Compound	Space group	System	measured	Method	Remark	Result
germanium monosulfide	F-43m	-	GeS (Pnma): volume = 20.54 Å³/atom (diffraction)	rVV10	-	volume 28.5 Å^3/atom
BN	F-43m	-2.4% biaxial strain in the (001) plane	unstrained BN (zincblende, F-43m): electronic permittivity = 4.5	revPBE+D3(BJ)	-	direction-averaged optical dielectric constant 4.592
CuPt-ordered Ga2AsSb	R3m	-1.5% biaxial strain in the (0001) plane	-	GGA-PBEsol	-	density of states N(E) averaged over approximately EF ± 0.2 eV 0.025 states/eV per atom; strain energy 5.116 meV atom⁻¹; mean in-plane stress (negative in compression) -2.083 GPa
RuMo7	P2/m	-	-	PBEsol+SOC	-	calculated bandgap energy 0.00 eV
Mo2CuNiAl8	P4/mmm	-	-	GGA-PBEsol	-	volume 17.2 Å^3/atom
W3TiS2Se6	Pm	-	-	PBE+D3(BJ)	-	theoretical density 8.071 g cm⁻³; mean nearest-neighbour distance 2.468 Å; a-axis lattice constant 5.710 Å; unit-cell parameter b 3.275 Å; c 12.51 Å; conventional unit-cell parameter β 90.02 degrees
rutile hafnium oxide	P4_2/mnm	-	HfO2 (P21/c): shear modulus = 109.2 GPa (powder, sonic resonance at room temperature); HfO2 (monoclinic, P21/c): Young's modulus = 246 GPa (ceramic, 298 K)	DFT-LDA	-	G_Hill 105.6 GPa; VRH Young's modulus 276.2 GPa; single-crystal elastic constant C11 289.9 GPa; single-crystal elastic constant C12 216.9 GPa; single-crystal elastic constant C13 168.6 GPa
BaCa	Pm-3m	-	-	GGA-PBE	without LO-TO splitting	highest Γ-point phonon frequency 124 cm^-1
GeSi5N8	R-3m	at 3 GPa	-	PET-OMAD-S (machine-learned potential)	-	volume 8.5 Å^3/atom
Ga3AlSb4	R3m	-2% uniaxial strain along [0001]	-	RPBE	-	volume 31.0 Å^3/atom
3C-SiC	F-43m	-	formation enthalpy = -65.3 kJ/mol, or -0.338 eV/atom (cubic, beta, 298.15 K)	PET-MAD-S 1.6 (machine-learned potential)	doubtful: it includes the strain energy of another functional's geometry	heat of formation -0.34 eV atom⁻¹
cubic strontium titanate	Pm-3m	+1% uniaxial strain along [111]	unstrained SrTiO3 (cubic perovskite, Pm-3m): highest zone-centre phonon = 546.1 cm⁻¹ (single crystal, 300 K, FTIR reflectivity)	GGA-PBEsol	without LO-TO splitting	highest Γ-point phonon frequency 534 cm^-1
PtSe	F-43m	-	-	DFT-LDA	doubtful: it includes the strain energy of another functional's geometry	E − E(P42/m) 356.1 meV atom⁻¹
AuCu3-type YIn3	-	-	-	r²SCAN	-	density of states N(E) averaged over approximately EF ± 0.2 eV 0.454 states/eV per atom
HfSiC2	P63mc	-	-	GGA-PBEsol	-	volume 13.0 Å^3/atom
Cd3Se2Te	Cmc21	-3.6% uniaxial strain along [100], other dimensions held	-	GGA-PBEsol	-	mean nearest-neighbour distance 2.631 Å; minimum first-shell coordination distance d_min of Te 2.766 Å; maximum distance from Te to its first-shell neighbors 2.777 Å
CaMnSSe	Cm	-	-	AM05	doubtful: it includes the strain energy of another functional's geometry	heat of formation -1.13 eV atom⁻¹
TiAg	P4/nmm	-	TiAg (P4/mmm): volume = 17.17 Å³/atom (diffraction)	r2SCAN+rVV10	-	volume 16.6 Å^3/atom
BaHfN2	R3m	+2.4% biaxial strain in the (0001) plane, other dimensions held	-	GGA-PBEsol	-	strain energy 13.95 meV atom⁻¹; mean in-plane stress (negative in compression) 4.649 GPa
InAl3O6	R-3	-	-	PBEsol+D3(BJ)	-	orientationally averaged effective hole mass (harmonic average) 1.969 m_0
In	Fm-3m	-	In (I4/mmm): volume = 26.14 Å³/atom (diffraction)	SCAN	-	volume 25.9 Å^3/atom
Sn3In2O6	I4/mmm	-	-	SevenNet-l3i5 (machine-learned potential)	doubtful: it relaxed to a cell whose proportions differ from the given one's by over 8%	volume 15.6 Å^3/atom
hafnium titanate	P-4m2	on the lattice of HfZrO4	-	HSE	-	calculated direct band gap 3.745 eV
Pd2NiPtGe4	Pm	-	-	GGA-PBEsol	-	volume 15.3 Å^3/atom
Ta3Zr2CrN6	P3m1	-	-	GGA-PBEsol	-	volume 10.8 Å^3/atom
Bi2InSb3Se9	-	2D sheet	-	revPBE	doubtful	E_vac − E_VBM 5.29 eV
C14 SrMg2	-	-	volume = 31.40 Å³/atom (diffraction)	GGA-PBEsol	-	volume 30.4 Å^3/atom
Cd3MnSe4	Pmm2	-	-	GGA-PBE	-	net magnetic moment μ 0.00 μ_B/atom
GeZnTe2	R-3m	-	-	SevenNet-0 (machine-learned potential)	-	volume 25.6 Å^3/atom
La3RuAl2O9	P4/mmm	-	-	GGA-PBE	-	density of states N(E) averaged over approximately EF ± 0.4 eV 0.186 states/eV per atom
HfTeO4	Cmmm	-	-	MACE-MPA-0+D3(BJ) (machine-learned potential)	-	volume 13.5 Å^3/atom
Th2Tl	I4/mcm	-	-	r²SCAN	without LO-TO splitting	highest Γ-point phonon frequency 126 cm^-1